compound & symmetry & case & theory & remark & calculated band gap [eV] & measured \\
\hline
WPO4 & Cmcm & at 15 GPa & revTPSS & doubtful: a missing or small moment may come from starting with too little spin, or none & 0.00 & - \\
SiTe & C2 & +0.5% uniaxial strain along [100] & HSE06+D3 & - & 0.80 & unstrained SiTe (amorphous): optical gap = 1.24 eV (mobility edge to mobility edge transition, pump-probe reflectivity) \\
Ni$_{3}$Ge (nickel germanide) & Fm$\bar{3}$m & - & MN15-L & - & 0.00 & - \\
Mg3Pt3Cu2 & Immm & - & MS1 & - & 0.00 & - \\
Bi$_{3}$SbTe$_{6}$ & R$\bar{3}$m & pressure: 6 GPa & PBE0-1/3 & - & 1.20 & - \\
SrLa2SnO6 & R3 & +2% biaxial strain in the (0001) plane, other dimensions held & DD-PBE0 & - & 5.37 & - \\
Au2CdTe2 & P21/m & on the lattice of In2CdTe2 & r2SCAN & - & 0.00 & - \\
Sc-Pt-Sn compound ScPt$_{2}$Sn & Cmcm & constrained to the ScPt$_{2}$Ge lattice & HSE03 & - & 0.00 & - \\
Sr$_{4}$Rh$_{2}$Au$_{2}$CN & I4/mmm & - & r2SCAN+SOC & - & 0.00 & - \\
ZrTeFI & Pm & - & HSE06+D3 & - & 1.50 & - \\
6H-ZnS & - & - & LDA & - & 2.39 & band gap = 3.84 eV (6H) \\
GeHfO$_{3}$ & R3m & - & vdW-DF-cx & - & 3.51 & - \\
In5GaAs3Sb3 & P3m1 & - & LDA & - & 0.00 & - \\
HfZr$_{2}$PtS$_{8}$ (hafnium zirconium platinum sulfide) & P2/m & - & r2SCAN+D3(BJ) & - & 1.24 & - \\
Sr-Mg-Ag compound SrMg$_{2}$Ag$_{2}$ & I4/mmm & constrained to the SrMg$_{2}$Zn$_{2}$ lattice & HSE06 & - & 0.00 & - \\
GeBi$_{2}$Sb$_{2}$Te$_{7}$ & P$\bar{3}$m1 & - & r2SCAN & - & 0.52 & - \\
C$_{5}$H$_{7}$F$_{2}$N$_{5}$ & Pnma & - & sX-LDA & - & 4.15 & - \\
Cd$_{3}$Al$_{2}$P$_{4}$ (cadmium aluminum phosphide) & C2/c & constrained to the Ca$_{3}$Al$_{2}$P$_{4}$ lattice & PBEsol & - & 0.31 & - \\
UCoP$_{2}$ (uranium cobalt phosphide) & P4/nmm & [001] axis strained by +3%, remaining dimensions unchanged & HSE06 & - & 0.00 & - \\
Ag$_{2}$SbInTe$_{4}$ & C2 & - & HSE06 & - & 0.94 & - \\
Gd$_{4}$SnPTe$_{2}$ & Imma & C2/m-type order, 62% pairs of dissimilar atoms & HSE06 & - & 0.00 & - \\
SrNiMnGe2 & I-4m2 & - & PBEsol+DMFT & - & 0.00 & - \\
Sn$_{4}$SeS$_{3}$ & Pm & - & HSE06 & - & 0.66 & SnS0.75Se0.25 (alloy, orthorhombic, Pnma): smallest direct gap = 1.2 eV (film, UV-Vis transmission) \\
MgBe$_{3}$Se$_{4}$ (magnesium beryllium selenide) & P$\bar{4}$3m & - & HSE06 & - & 3.63 & - \\
Pt-Co compound Pt$_{3}$Co$_{7}$ & Amm2 & - & PBEsol & - & 0.00 & - \\
CaSnO$_{3}$ (calcium tin oxide) & R$\bar{3}$ & +1.5% shear deformation between [0001] and [1$\bar{1}$00] & DD-r2SCANH & - & 6.03 & unstrained CaSnO3 (R-3): band gap = 4.4 eV (powder, optical absorption) \\
InB3P3As & Cm & - & r2SCAN & doubtful: the gap is so narrow that the bands may be crossed or inverted & 0.05 & - \\
MoReS$_{4}$ (molybdenum rhenium sulfide) & - & two-dimensional (2D) nanosheet, +1.5% equibiaxial in-plane strain & LDA & - & 0.00 & - \\
C6H3I2NO3 & P-1 & - & GW (G₀W₀@HSE06) & - & 4.68 & - \\
face-centered cubic Al & - & - & PBEsol & - & 0.00 & band gap = 0 eV (a metal, no gap) \\
La$_{4}$PdO$_{7}$ (lanthanum palladium oxide) & C2/m & ε_[001] = +0.5%, uniaxial & PBEsol & - & 0.30 & - \\
CSe$_{2}$ & P4$_{2}$/mnm & pressure: 1.5 GPa & B1WC & - & 2.73 & - \\